{"compound": "ordered Ga₀.₃₇₅Al₀.₆₂₅As", "space_group": "No. 156", "system": "ε_biax = +2.4% in the (11-20) plane", "method": "PBE0@PBE", "theoretical band gap [eV]": 2.0}
{"compound": "Ba3In2O6", "space_group": "I4/mmm", "system": "-2.4% biaxial strain in the (100) plane", "method": "GGA-PBEsol", "theoretical band gap [eV]": 1.0, "measured": "unstrained Ba3In2O6 (tetragonal, I4/mmm): band gap 2.8 eV (powder)"}
{"compound": "ordered Sc₀.₆₂₅Al₀.₃₇₅N", "space_group": "No. 6", "system": "Pm atomic arrangement with 33% mixed pairs", "method": "GGA-PBE", "theoretical band gap [eV]": 0.5}
{"compound": "wurtzite GaP", "space_group": "P63mc", "system": "+2.4% uniaxial strain along [11-20], other dimensions held", "method": "r²SCAN+D4", "theoretical band gap [eV]": 1.5, "measured": "GaP (wurtzite, P63mc): band gap 2.13 eV (nanostructure, 4 K)"}
{"compound": "Ba₂ZrSnO₆", "space_group": "No. 225", "system": "at a pressure of 6 GPa", "method": "GW (G0W0@PBE)", "theoretical band gap [eV]": 6.2, "measured": "BaZr0.5Sn0.5O3 (alloy, Pm-3m) at ambient pressure: band gap 4.2 eV (UV-vis diffuse reflectance at room temperature)"}
{"compound": "BaSi₆N₈", "space_group": "No. 44", "method": "HSE06@PBE", "theoretical band gap [eV]": 4.6}
{"compound": "Ta₂O₅", "space_group": "No. 12", "method": "PBE+U", "theoretical band gap [eV]": 3.2, "measured": "Ta2O5 (phase not stated): band gap 3.9 eV"}
{"compound": "LaPt2GeSi", "space_group": "Pmm2", "system": "+3% biaxial strain in the (100) plane", "method": "GGA-PBEsol", "theoretical band gap [eV]": 0.0}